[r²SCAN] ScCo3Zn9 (space group C2/m, no. 12) (remark: the magnetic order is undecided): largest atomic magnetic moment = 1.51 μ_B, spontaneous magnetization = 0.27 T, magnitude of the spin polarisation P at the Fermi energy = 6 %, energy advantage of parallel spin alignment over the best alternative arrangement = 4 meV per magnetic atom
[r²SCAN, averaged at 300 K, over all directions] Ca2Ni3O8 (space group C2/m, no. 12): average hole effective mass = 6.84 m_e
[r²SCAN+rVV10] Sc5As3 (space group Pnma, no. 62): volume = 19.6 A^3/atom
[HSE06] TeSe4 (space group Cc, no. 9): calculated Eg^dir = 1.33 eV; vs observed: Te0.2Se0.8 (alloy, P3121): band gap 1.53 eV (film, transmittance and reflectance)
[evGW0 from r²SCAN] columbite magnesium niobate: Eg^dir (evGW₀) = 5.86 eV; vs observed: optical gap 4.2 eV (single crystal, 15 K, optical absorption edge)
[r²SCAN] La2C2Se (space group C2/c, no. 15): G = 32 GPa, Young's modulus = 84 GPa
[r²SCAN] Zr6Ir7Ga16 (space group Fm-3m, no. 225): mass per unit volume = 10.64 g cm⁻³, energy above the convex hull of competing phases = 54 meV per atom, energy of cohesion = 5.14 eV per atom, electronic DOS g(EF) = 0.49 per eV per atom
[r²SCAN+rVV10] Mg2Hg2CdSe5 (space group I-4m2, no. 119), neutral point defect V_Cd: vacancy-induced change in total magnetic moment = 1.17 μ_B
[BEEF-vdW, on RPBE's structures] Ca2Pt7AlP3 (space group I-4m2, no. 119), (116) slab: BEEF-vdW adsorption energy of CO = -1.301 eV
[r²SCAN] SiBr3F (space group Pnma): heat of formation = -1.52 eV per atom
[r²SCAN] Ti4CN (space group R-3m, no. 166): heat of formation = -1.04 eV per atom
[r²SCAN+rVV10] ZrGe3 (space group Cmcm): mass per unit volume = 7.06 g cm⁻³, energy above the convex hull of competing phases = 90 meV per atom, energy of cohesion = 4.95 eV per atom, electronic DOS g(EF) = 0.25 per eV per atom
[r²SCANh] HgZn7Ti8N16 (space group P1, no. 1): calculated energy gap including spin-orbit interaction = 3.23 eV, mass per unit volume = 5.39 g cm⁻³, energy above the convex hull of competing phases = 70 meV per atom
[r²SCAN+rVV10] Rb2AgVS4 (space group Fddd, no. 70): G = 10 GPa, Young's modulus = 25 GPa
[r²SCAN+rVV10] Rb2TeCl4 (space group P4/mmm), neutral Te vacancy, Te-rich: E_f = 1.46 eV
[the study of doping limits (r²SCAN+rVV10, against HSE06's band edges)] wurtzite CdTe (space group P63mc): E_CBM − E_pin for n-type doping = -0.24 eV, E_pin(p-type) − E_VBM = -0.37 eV, larger of the doping-limit offsets EC − E_lim(n) and E_lim(p) − EV = -0.24 eV
[r²SCAN+rVV10] Nb2PdTe6 (space group P-31m): heat of formation = -0.34 eV per atom
[r²SCAN+U] dicalcium manganate (space group I41/acd, no. 142): area-weighted mean surface energy from the Wulff construction = 1.078 J m⁻², percentage area of the main crystallographic form in the equilibrium habit = 40 %, ECS flatness = 1.22, crystal elongation from the Wulff construction = 1, equilibrium morphology sphericity = 0.86, E_f of a 5 nm nanoparticle = -2.676 eV per atom
[r²SCAN] Cd7Pb2 (space group R-3m, no. 166): heat of formation = 0.04 eV per atom
[r²SCAN] AlIr2O6 (space group P42/mnm, no. 136): area-weighted mean surface energy from the Wulff construction = 1.93 J m⁻², percentage area of the main crystallographic form in the equilibrium habit = 44 %, ECS flatness = 1, crystal elongation from the Wulff construction = 1.09, equilibrium morphology sphericity = 0.92, E_f of a 5 nm nanoparticle = -1.421 eV per atom
[r²SCAN] Ag2GeTe2S (space group Cmc21, no. 36): volume = 28.0 A^3/atom
[r²SCAN+U+rVV10] hausmannite (manganese(II,III) oxide): bulk modulus = 148 GPa; vs observed: bulk modulus 137 GPa (hausmannite, powder, isothermal, pressure derivative assumed 4, static compression)
[r²SCAN] Ag2SiTe2S (space group Cmc21, no. 36): mass per unit volume = 5.45 g cm⁻³, energy above the convex hull of competing phases = 96 meV per atom, energy of cohesion = 3.16 eV per atom
[r²SCAN] Y2Co17 (space group R-3m): heat of formation = -0.07 eV per atom
[r²SCAN] CeRu2CP (space group Cmcm, no. 63), (112) slab: WF = 3.68 eV
[HSE06] Li3Mg5PbBi3 (space group R3m, no. 160): calculated band gap Eg = 0.60 eV
[r²SCAN] RbPrTe4 (space group P4/nbm, no. 125): bulk modulus = 26 GPa
[r²SCAN] Ni3Te2 (space group P21/m), (100) surface: adsorption energy E_ads of H at the r2SCAN level = 0.124 eV, r2SCAN Ead(CO) = -1.33 eV, difference in adsorption energy (H minus CO) at the r2SCAN level = 1.45 eV
[r²SCAN] CaAg2S2 (space group P-3m1, no. 164): mass per unit volume = 5.13 g cm⁻³, energy above the convex hull of competing phases = 21 meV per atom, energy of cohesion = 3.78 eV per atom
[r²SCAN] Cu6ZrO8 (space group Fm-3m, no. 225): volume = 12.9 A^3/atom
[PBEsol] CuGe2As3 (space group Cc, no. 9) (remark: 26% if the elements aren't told apart): percentage area of the main crystallographic form in the equilibrium habit = 15 %
[r²SCAN+rVV10] Ba3SnP3 (space group P21/c, no. 14): heat of formation = -1.12 eV per atom